tetragonal scheelite BiVO4 (space group I41/a), temperature: 300
functional: DFT (r2SCAN)
κL along the highest-κ direction at room temperature (r2SCAN, BTE): 1.73 W/m·K
isotropic average of the lattice thermal conductivity tensor at room temperature without isotopic disorder (phonon Boltzmann equation, r2SCAN meta-GGA): 1.60 W/m·K
Γ_4ph/Γ_total of heat-carrying phonons at room temperature (r2SCAN, BTE): 20.7 %
MFP below which phonons contribute 50% of κ_lat at room temperature (r²SCAN, BTE): 0.9 nm
BTE-calculated LTC along the a axis at room temperature using r2SCAN: 1.73 W/m·K
component of the lattice thermal conductivity tensor along b at room temperature (DFT-r2SCAN, BTE): 1.73 W/m·K
experimental value: BiVO4 (C2/c): thermal conductivity 1.74 W/(m K) (polycrystal, 96% dense, 295 K, laser flash diffusivity with DSC heat capacity)